Computed values

LaRh2P2 in #139
functional: GGA-PBEsol
electrical resistivity at 300 K: 63.8 μΩ cm

Y6C3Se2S in #12, under 4.5 GPa pressure
functional: HSE06 hybrid DFT
wavenumber of the lowest-lying optical phonon at the Brillouin zone centre (negative if imaginary): 130.8 cm-1

Heusler TiCo2Al in Fm-3m
functional: WC
N(E) within ~0.2 eV of EF: 0.465 states/eV per atom
average vF: 3.123 10⁵ m/s
spin polarization near the Fermi level: 63.67 %
largest local spin magnetic moment μ_spin: 0.566 Bohr magnetons
lab value: ordered moment 0.35 μB (for Co)

ordered Cd0.8Hg0.2Se0.4Te0.6 in #160
functional: Stillinger-Weber (force field)
incompressibility: 46 GPa

ScZr2Al in #123
functional: r2SCAN meta-GGA
remark: without LO-TO splitting
maximum zone-center phonon frequency (no LO-TO splitting): 246 cm-1

Sr2NbO4 in #139, +2% strain along the [110] axis, no transverse cell relaxation
functional: MACE-MPA-0 (machine-learned potential)
remark: without LO-TO splitting
maximum zone-center phonon frequency (no LO-TO splitting): 526 cm-1

β-Mg2Si, under 3 GPa pressure
functional: GGA-PBEsol
remark: without LO-TO splitting
maximum zone-center phonon frequency (no LO-TO splitting): 307 cm-1
lab value: Mg2Si (Fm-3m) at ambient pressure: highest zone-centre phonon 266.9 cm⁻¹ (300 K, infrared-active TO mode)

PdAuAgGa in #119
functional: PET-OMat-S (machine-learned potential)
remark: doubtful: the cell is unstable against strain in DFT
C11: 84.77 GPa
C12: 165.7 GPa
C13: 105.8 GPa
C33: 145.1 GPa
C44: 22.83 GPa

KMnO2 in #13
functional: HSE06 hybrid DFT
calculated band gap: 3.98 eV

NaLiCoSnO4 in #10
functional: HSE06 hybrid DFT
average bond length from Na to its 6 closest atoms: 2.323 Å
average bond length from Li to its 6 closest atoms: 2.347 Å

Be3ZnSeTe3 in #6, (100) plane strained biaxially by -2%
functional: GFN1-xTB (tight binding)
wavenumber of the lowest-lying optical phonon at the Brillouin zone centre (negative if imaginary): 61.02 cm-1

B2 RuAl in #221, (110) plane strained biaxially by +0.75%
functional: PET-MAD-S 1.6 (machine-learned potential)
wavenumber of the lowest-lying optical phonon at the Brillouin zone centre (negative if imaginary): 305.0 cm-1